First-principles data

Crystal & Space group & System & measured & Functional & Calculated VBM–CBM gap [eV] \\
\hline
TlPbI3 & Cmcm & - & band gap 2.17 eV (single crystal, UV-vis-IR absorption spectroscopy) & vdW-DF-cx & 2.00 \\
chalcopyrite CuGaTe$_{2}$ & - & - & band gap 1.2 eV & r2SCAN0 & 2.29 \\
Mn$_{3}$Ta$_{2}$O$_{8}$ & I4$_{1}$/a & geometry: r2SCAN+U & - & mTASK & 3.33 \\
orthorhombic perovskite SrPbO$_{3}$ & - & geometry: r2SCAN & band gap 1.76 eV (optical) & HISS & 1.70 \\